First-principles data

HfNi2Si2 (I4/mmm), external pressure of 15 GPa
functional: r2SCAN-L
volume: 12.5 A^3/atom

VCu3 (Fm-3m)
functional: hybrid DFT (HSE06)
volume: 12.1 A^3/atom

NbRu (P4/nmm)
functional: PET-OMAD-S (machine-learned potential)
volume: 15.6 A^3/atom
lab value: NbRu (P4/mmm): volume 15.88 Å³/atom (diffraction)

Ti3Pd (Pm-3n)
functional: EAM (force field)
volume: 17.6 A^3/atom

La2Ru3Pt (R-3m)
functional: BEEF-vdW
volume: 19.6 A^3/atom

LuScV2O8 (I-4m2)
functional: WC
volume: 12.2 A^3/atom

cubic CsCdCl3, +1.5% (001) biaxial strain
functional: DFT-PBEsol
volume: 28.8 A^3/atom
lab value: unstrained CsCdCl3 (Pm-3m): volume 28.12 Å³/atom (diffraction)

BaCu2Sn2 (C2/m)
functional: HSEsol+SOC
volume: 23.6 A^3/atom

TaSn (Cmmm)
functional: HSEsol
volume: 22.4 A^3/atom

BaBi2O4 (C2/m), external pressure of 4.5 GPa
functional: r2SCAN+D3(BJ)-ATM
volume: 17.2 A^3/atom

HgCd3S3Te (R3m)
functional: DFT-PBEsol
volume: 27.0 A^3/atom

Ti3WN2 (Imma)
functional: DFT (LDA)
volume: 11.8 A^3/atom